Calculated properties

When trigonal GaAl2P3 (P3m1, No. 156) (+3% uniaxial strain along [0001]) is calculated with rSCAN, the average volume per atom is 20.9 Å3/atom.
We ran HSE on Nb5Mn (Cmmm) and found that its average volume per atom is 16.7 Å3/atom.
We ran PET-OMat-S+D3(BJ) (machine-learned potential) on monoclinic ZrSn2S4Se2 (Cm, No. 8) (+1.5% biaxial strain in the (010) plane) and found that its average volume per atom is 24.1 Å3/atom.
We ran PET-OMAD-S (machine-learned potential) on orthorhombic Sc5SbP4 (Immm, No. 71) and found that its average volume per atom is 19.3 Å3/atom.
We ran PET-OMAD-S (machine-learned potential) on tetragonal CaMg2H6 (P4/mmm, No. 123) and found that its average volume per atom is 11.6 Å3/atom.
We ran GGA-PBEsol on MgTa2O6 (P42/mnm) (-0.8% uniaxial strain along [110]) and found that its average volume per atom is 11.3 Å3/atom. Experimentally, unstrained MgTa2O6 (P42/mnm) has a volume of 11.38 Å³/atom (diffraction).
When tetragonal CdZn2SSe2 (I-4m2, No. 119) is calculated with PBEsol+D3, the average volume per atom is 23.0 Å3/atom.
When NaBaZr2O6 (P4/mmm) is calculated with r²SCAN+SOC, the average volume per atom is 14.6 Å3/atom.
When orthorhombic TaNbN2 (Amm2, No. 38) is calculated with BEEF-vdW, the average volume per atom is 10.8 Å3/atom.
We ran PBEsol+D3(BJ) on CsAuS (Cmcm) and found that its average volume per atom is 29.7 Å3/atom.
We ran HSE on tetragonal TaMoGa (I4mm, No. 107) and found that its average volume per atom is 16.1 Å3/atom.
When cubic Mg3ZnO4 (Pm-3m, No. 221) is calculated with PET-OMat-S+D3(BJ) (machine-learned potential), the average volume per atom is 9.5 Å3/atom.
We ran r²SCAN on rhombohedral LaScS2 (R3m, No. 160) and found that its average volume per atom is 21.7 Å3/atom.
We ran WC on trigonal MgYGaGe2 (P3m1, No. 156) and found that its average volume per atom is 21.3 Å3/atom.
When orthorhombic IrPdO4 (Cmmm, No. 65) is calculated with SevenNet-0 (machine-learned potential), the average volume per atom is 11.2 Å3/atom.
We ran GGA-PBEsol on trigonal GaAl2NP2 (P3m1, No. 156) and found that its average volume per atom is 16.9 Å3/atom.
We ran r²SCAN on chalcopyrite ZnGeAs2 (I-42d) (-1% uniaxial strain along [100]) and found that its average volume per atom is 22.4 Å3/atom. In experiments on unstrained ZnGeAs2 (I-42d), the volume is 22.40 Å³/atom (diffraction).
When LuTi2Ga4 (I4/mmm) (+3.6% uniaxial strain along [001]) is calculated with r²SCAN, the average volume per atom is 17.5 Å3/atom.
When 1T-platinum(IV) sulfide is calculated with r²SCAN+D3(BJ), the average volume per atom is 18.5 Å3/atom. In experiments on it, the volume is 18.26 Å³/atom (diffraction).
When gamma-indium monoselenide (R3m, No. 160) is calculated with rev-vdW-DF2, the average volume per atom is 29.9 Å3/atom.
We ran r²SCAN-L on SrAgO2 (P4/mmm) and found that its average volume per atom is 15.0 Å3/atom.
When MgTi2O4 (Fd-3m) is calculated with r²SCAN-L, the average volume per atom is 10.8 Å3/atom.
When hexagonal yttria (P-3m1, No. 164) (+1.5% uniaxial strain along [1-100]) is calculated with GGA-PBEsol, the average volume per atom is 13.3 Å3/atom. When unstrained Y2O3 (Ia-3) is measured, the volume is 14.87 Å³/atom (diffraction).
We ran vdW-DF2 on Pd3Rh (Pm-3m) and found that its average volume per atom is 16.5 Å3/atom.